Task: estimate the vdW-DF-cx result for rock-salt SSn (space group Fm-3m).
Answer: VRH shear modulus G 35.24 GPa, VRH Young's modulus 89.46 GPa, C11 163.3 GPa, C12 15.25 GPa, C44 20.36 GPa and ν (Hill average) 0.269
Experiment gives SSn (Pnma) a shear modulus of 14.5 GPa (ultrasonic pulse echo), a Young's modulus of 39.6 GPa (ultrasonic pulse echo) and a Poisson's ratio of 0.251 (polycrystal, 97% dense, ultrasonic longitudinal and transverse speeds).

Q: What does PET-OMat-S (machine-learned potential) give for Ta2WMoC4 (space group Amm2) (+1.5% biaxial strain in the (010) plane)?
A: The volume per atom is 11.3 Å³ per atom.

Q: What does r2SCAN meta-GGA give for Ba2FN (space group P-3m1)?
A: The hole eff. mass (directional harmonic avg.) is 2.128 m₀.

Q: What does DFT (PBEsol) give for O7ScSi2Y (space group C2) (+3.6% biaxial strain in the (001) plane, other dimensions held)?
A: The CBM effective mass is 2.13 m₀.

Task: estimate the DFT (PBE) result for the titanium tungsten nitride TiW5N6 (space group C2/m).
Answer: density of states within about 0.4 eV of the Fermi energy 0.433 states/eV per atom

Q: What does r2SCAN meta-GGA give for the strontium niobium carbide SrNb2C2 (space group P2/m) (-1% biaxial strain in the (001) plane)?
A: The volume per atom is 17.4 Å³ per atom.

Q: What does DFT (PBE) give for the barium lead tin oxide BaPbSn2O6 (space group Pmm2) (+2% biaxial strain in the (100) plane)?
A: The mean in-plane stress σ_∥ (positive = tensile) is 4.434 GPa.

Q: What does DFT (PBE) give for the tungsten molybdenum silicide W2MoSi6 (space group C2/m) (+2.4% uniaxial strain along [001])?
A: The longest W–X distance (X = first-shell neighbor) is 2.645 Å and the average transverse strain is -0.446 %.

Task: estimate the PBE+D3(BJ) result for SeS2 (space group C2) (at 2 GPa).
Answer: volume per atom 21.3 Å³ per atom

Task: estimate the PET-OMAD-S (machine-learned potential) result for the Li-Au-Zn-Cd compound Li2AuZnCd4 (space group R3m).
Answer: volume per atom 17.4 Å³ per atom

Task: estimate the SCAN result for the Mg-In compound Mg5In (space group P-62m) (-0.75% uniaxial strain along [0001]) (remark: doubtful).
Answer: density of states within about 0.2 eV of the Fermi energy 0.420 states/eV per atom

Q: What does RPBE give for the tantalum niobium nitride TaNbN (space group P3m1) (-0.5% uniaxial strain along [0001])?
A: The density of states within about 0.2 eV of the Fermi energy is 0.371 states/eV per atom and the Fermi-surface average of v_F is 6.466 10⁵ m/s.

Task: estimate the DFT (PBE) result for the tin carbide Sn3C5 (space group P-43m).
Answer: softest optical mode frequency at q = 0 (negative if unstable) 141.9 1/cm

Task: estimate the DFT (PBE) result for antiperovskite Cr3NPt (+1.2% biaxial strain in the (111) plane).
Answer: theoretical VBM–CBM gap 0.00 eV

Q: What does PBE+U give for BaC2MnO6 (space group R-3c)?
A: The magnetic moment per atom is 0.50 μB per atom.

Task: estimate the rSCAN result for ordered Sn0.5Ge0.5S (space group Cm) (remark: doubtful: it relaxed to a cell whose proportions differ from the given one's by over 8%).
Answer: hole eff. mass (directional harmonic avg.) 0.179 m₀